DFT results

Q: What does r2SCAN give for DyMgPd in P-62m?
A: The average volume per atom is 21.4 Å3/atom.

Q: What does r2SCAN give for YOF in Fddd?
A: The average volume per atom is 13.2 Å3/atom.
In the lab, YOF (R-3m) shows a volume of 13.10 Å³/atom (diffraction).

Task: estimate the r2SCAN result for ReOs₃B₄ in P-6m2.
Answer: average volume per atom 10.4 Å3/atom

Q: What does r²SCAN+rVV10 give for CrBrCl in Cm?
A: The average volume per atom is 24.4 Å3/atom.

Task: estimate the PBEsol result for Y₂Ni₂O₇ in Fd-3m.
Answer: average volume per atom 10.6 Å3/atom

Q: What does r²SCAN+rVV10 give for UNbO₅F in P-1?
A: The average volume per atom is 14.5 Å3/atom.

Q: What does r²SCAN+rVV10 give for Tl8Si3Te3S7 in P1?
A: The average volume per atom is 29.7 Å3/atom.

Task: estimate the r2SCAN result for ThAl₂ in Fd-3m.
Answer: average volume per atom 21.6 Å3/atom
In experiments on ThAl2 (P6/mmm), the volume is 23.13 Å³/atom (diffraction).

Task: estimate the PBE result for BaLa3PbBi in P4/nmm.
Answer: average volume per atom 37.8 Å3/atom

Q: What does r2SCAN give for CsCl-type NpAs?
A: The average volume per atom is 23.0 Å3/atom.
Measurements on NpAs (Fm-3m) find a volume of 24.67 Å³/atom (diffraction).

Task: estimate the r2SCAN result for ErNi₂As₂ in I4/mmm.
Answer: average volume per atom 15.6 Å3/atom

Q: What does r2SCAN give for LiVO₂(OH)₂ in Fdd2?
A: The average volume per atom is 9.3 Å3/atom.

Task: estimate the HSE06+D3 result for CdCl2 in R-3m.
Answer: average volume per atom 24.4 Å3/atom
When it is measured, the volume is 24.94 Å³/atom (diffraction).

Task: estimate the r2SCAN result for Ni₂Ga₃ in P-3m1.
Answer: average volume per atom 13.6 Å3/atom
When it is measured, the volume is 13.89 Å³/atom (diffraction).

Task: estimate the r2SCAN result for C15 ThMg₂.
Answer: average volume per atom 26.0 Å3/atom
As measured, ThMg2 (Fd-3m) has a volume of 26.23 Å³/atom (diffraction).

Task: estimate the r²SCAN+rVV10 result for MgSnCl6 in R-3.
Answer: average volume per atom 23.1 Å3/atom

Q: What does r2SCAN give for NdRh₂In₇ in I4/mmm?
A: The average volume per atom is 22.9 Å3/atom.

Q: What does r²SCAN+rVV10 give for LiMgI₃ in C2/m?
A: The average volume per atom is 31.6 Å3/atom.

Q: What does r²SCAN+rVV10 give for Rb₂CaMgCl₆ in I4/m?
A: The average volume per atom is 26.9 Å3/atom.

Task: estimate the r²SCAN+rVV10 result for MnOCl in P2₁/m.
Answer: average volume per atom 16.4 Å3/atom

Q: What does r2SCAN give for TiPd₂ in I4/mmm?
A: The average volume per atom is 15.2 Å3/atom.

Q: What does r²SCAN+rVV10 give for ThRhGe3 in I4mm?
A: The average volume per atom is 19.2 Å3/atom.

Q: What does r2SCAN give for Bi₂(SO₄)₃ in R-3?
A: The average volume per atom is 16.9 Å3/atom.

Task: estimate the vdW-DF-cx result for La₂TeI₂ in R-3m.
Answer: average volume per atom 37.6 Å3/atom